Simulation summary

1. ZrSiC2 in #156: PET-OMAD-S (machine-learned potential) (remark: without LO-TO splitting) highest optical phonon frequency at Γ 805 cm-1
2. niobium dioxide in #141, -3% biaxial strain in the (001) plane: PBE volume 11 Å3/atom [measured: unstrained NbO2 (I41/a): volume 11.69 Å³/atom (diffraction)]
3. TaTiCo6 in #123: PBE theoretical density 10.11 g cm⁻³, avg. NN distance rNN 2.550 Å, unit-cell edge length a 3.632 Å, unit cell dimension c 7.251 Å, average of the 12 shortest interatomic distances from the Ti site 2.552 Å
4. Sc2GaAlO6 in #8, -2% uniaxial strain along [010]: r²SCAN unit-cell edge length a 11.85 Å, b 2.994 Å, unit cell dimension c 6.379 Å, theoretical density 4.330 g cm⁻³, avg. NN distance rNN 1.913 Å, minimum first-shell distance around Sc 1.959 Å
5. barium disulfide in #139: PBE (remark: without LO-TO splitting) highest optical phonon frequency at Γ 473 cm-1 [measured: BaS2 (C2/c): highest zone-centre phonon 474 cm⁻¹ (nanostructure, Raman)]
6. Al2PSb in #160, +2.4% shear strain between [1-100] and [11-20]: PBEsol (remark: without LO-TO splitting) highest optical phonon frequency at Γ 418 cm-1
7. PtSSe in #11, on the lattice of HfSSe: PBE+D3(BJ) calculated electronic band gap 0.9 eV
8. Mg3SeTe2 in #44: PET-MAD-S 1.6 (machine-learned potential) minimum optical phonon frequency ω_min at the Γ point (imaginary modes negative) 52.30 cm-1